First-principles data

Crystal & Space group & System & measured & Functional & Remark & Highest phonon wavenumber at q = 0 (without LO–TO splitting) [cm⁻¹] \\
\hline
tetragonal Ba5Mg & P4/mmm & - & - & PET-OMat-S (machine-learned potential) & without LO-TO splitting & 145 \\
tetragonal Na2LiTaS4 & P-42m & - & - & LDA & without LO-TO splitting & 470 \\
AgHg2AlTe4 & I-42m & at 1.5 GPa & - & r²SCAN & without LO-TO splitting & 308 \\
tetragonal FePt2Ni & P4/mmm & (001) plane strained biaxially by -0.5% & - & HSE03 & without LO-TO splitting & 234 \\
monoclinic Ca2BiSbO6 & C2/m & with the lattice vectors of Ca2InSbO6 & - & PBEsol & without LO-TO splitting & 748 \\
tetragonal SrCuPb & I41md & - & - & HSE06 & without LO-TO splitting & 164 \\
tetragonal Au2AgSn & I-4m2 & - & - & MACE-MPA-0 (machine-learned potential) & without LO-TO splitting & 118 \\
cubic Hf2CuIr & Fm-3m & - & - & PBEsol & without LO-TO splitting & 144 \\
tetragonal SrTiPt2Ga & I-4m2 & (001) in-plane biaxial strain of -1.5%, no out-of-plane cell relaxation & - & r²SCAN & without LO-TO splitting & 257 \\
orthorhombic TaNi5 & Cmmm & - & - & HSE12s & without LO-TO splitting & 266 \\
tetragonal BaCoRhGe2 & I-4m2 & - & - & SevenNet-l3i5 (machine-learned potential) & without LO-TO splitting & 271 \\
rhombohedral RuPt & R-3m & - & - & r²SCAN & without LO-TO splitting & 274 \\
rhombohedral Rb3WO3F3 & R3 & - & - & CHGNet 0.3.0+D3(BJ) (machine-learned potential) & without LO-TO splitting & 865 \\
rhombohedral B2PSb & R3m & - & - & PBEsol & without LO-TO splitting & 767 \\
trigonal MgLaAuP2 & P3m1 & - & - & PBEsol & without LO-TO splitting & 333 \\
Hg5S3Te2 & I-4m2 & - & - & Stillinger-Weber (force field) & without LO-TO splitting & 340 \\
trigonal beryllium sulphide (BeS) & P-3m1 & (0001) plane strained biaxially by -2% & - & SevenNet-0+D3(BJ) (machine-learned potential) & without LO-TO splitting & 583 \\
CsCl-type ruthenium aluminide & - & -1.5% axial strain in the [111] direction & - & CHGNet 0.3.0 (machine-learned potential) & without LO-TO splitting & 182 \\
tetragonal Ti3Co2Cu & P4/mmm & (001) plane strained biaxially by +1.5% & - & PET-OMat-S (machine-learned potential) & without LO-TO splitting & 273 \\
rhombohedral CIn4Cl6O & R3m & - & - & r2SCAN+D3(BJ) & without LO-TO splitting & 2219 \\
orthorhombic Sc3SiTe2 & Immm & - & - & r²SCAN & without LO-TO splitting & 335 \\
cubic ScZrRuFe & F-43m & - & - & PET-OMat-S (machine-learned potential) & without LO-TO splitting & 256 \\
trigonal MgAu2ZnSn & P3m1 & - & - & PBEsol & without LO-TO splitting & 253 \\
NaRb2TlF6 & R-3 & -1.5% biaxial strain in the (0001) plane & - & PBEsol & without LO-TO splitting & 473 \\
rhombohedral Ga2Se2Te & R-3m & with the lattice vectors of Sb2Se2Te & - & r2SCAN+rVV10 & without LO-TO splitting & 191 \\
trigonal PbGe4Si & P3m1 & - & - & MACE-MPA-0 (machine-learned potential) & without LO-TO splitting & 327 \\
Mn3Si & Pm-3n & - & - & HSE06 & doubtful; without LO-TO splitting & 378 \\
trigonal YCu3As2 & P-3m1 & - & - & PBEsol & without LO-TO splitting & 217 \\
rhombohedral Al5As2Sb3 & R3m & - & - & r²SCAN & without LO-TO splitting & 366 \\
monoclinic Cu4ZnAl & C2/m & (100) plane strained biaxially by +0.75% & - & r²SCAN & doubtful: it relaxed to a cell whose proportions differ from the given one's by over 8%; without LO-TO splitting & 301 \\
NaInS2 & R3m & - & NaInS2 (rhombohedral layered, R-3m): highest zone-centre phonon 293 cm⁻¹ (film, 300 K, Raman) & PET-OMat-S (machine-learned potential) & without LO-TO splitting & 271 \\
trigonal GaAl5PAs5 & P3m1 & - & - & HSE06 & without LO-TO splitting & 446 \\